Simulation summary

- half-Heusler ScNiBi: HSE calculated bandgap 0.26 eV
- Ca2AuSb [Pnma]: HSE calculated bandgap 0.00 eV
- cubic sodium molybdate: evGW0 calculated bandgap 7.73 eV; vs experiment: optical gap 4.57 eV (absorption edge from [F(R)hv]^2 plot, UV-Vis diffuse reflectance)
- Ni4Be2Al3 [I4/mmm]: GGA-PBE calculated bandgap 0.00 eV
- Be4SiN4 [I2_13]: r²SCAN calculated bandgap 3.95 eV
- NiCrO3 [R-3]: HSE calculated bandgap 1.87 eV
- NbS2Br2 [C2/m]: DD-r2SCANH with spin-orbit coupling calculated bandgap 2.99 eV
- CaYTi2O6 [P21]: r2SCAN+U calculated bandgap 0.52 eV
- SrCdHf2O6 [R3]: G0W0 with spin-orbit coupling calculated bandgap 4.77 eV
- CsNaCdTe2 [I-4m2]: HSE calculated bandgap 1.99 eV
- GaSi8P [R3m]: HSE calculated bandgap 1.20 eV
- cuprous ferrite (CuFeO2) [Pna2_1]: r2SCAN+rVV10 calculated bandgap 0.73 eV; vs experiment: CuFeO2 (delafossite, R-3m): band gap 1.5 eV (indirect, approximate)
- disulfur dibromide (S2Br2) [Aea2]: r2SCAN+rVV10 calculated bandgap 2.46 eV
- K2SnAs2 [Ibam]: DD-RSH-CAM with spin-orbit coupling calculated bandgap 2.13 eV
- lead metastannate (PbSnO3) [P-31c]: HSE calculated bandgap 4.18 eV; vs experiment: PbSnO3 (Fd-3m): band gap 2.8 eV (powder, UV-vis diffuse reflectance)
- cesium tetraiodocadmate (Cs2CdI4) [I-42m]: HSEsol calculated bandgap 4.07 eV
- chalcopyrite silver aluminium telluride: HSEsol calculated bandgap 2.09 eV; vs experiment: band gap 2.2 eV (chalcopyrite)
- Rb2PdI2Br4 [I4/mmm]: HSEsol calculated bandgap 0.77 eV
- KBS2O8 [P1]: HSE calculated bandgap 8.36 eV
- K2AgFeCl6 [P2_1/c]: r2SCAN+U+rVV10 calculated bandgap 1.26 eV
- Ru3As4Te2 [P2_1/c]: HSE calculated bandgap 1.53 eV
- Sc3PS2Br2 [Immm]: HSE calculated bandgap 1.36 eV
- RbRa2Ta3O10 [Amm2]: r2SCANh calculated bandgap 3.34 eV
- KLaO2 [R-3m]: HSE calculated bandgap 5.22 eV
- Na(NH3)NH2 [Cc]: r²SCAN calculated bandgap 3.06 eV
- Mg2PtCd2 [Pn-3m]: HSE calculated bandgap 0.00 eV
- ordered AgTe2I0.5Cl0.5 [C2]: r2SCAN+rVV10 calculated bandgap 1.05 eV
- Rb2AgIrF6 [Fm-3m]: DD-r2SCANH with spin-orbit coupling calculated bandgap 5.85 eV
- beta2-Na2ThF6: DD-r2SCANH with spin-orbit coupling calculated bandgap 12.26 eV
- thallium(I) tetrafluoroborate (TlBF4) [I4_1/amd]: GGA-PBE calculated bandgap 5.98 eV
- KPt2S3 [R-3m]: DD-r2SCANH with spin-orbit coupling calculated bandgap 2.06 eV
- potassium hexafluoroantimonate(V) (KSbF6) [P-31c]: HSE calculated bandgap 7.92 eV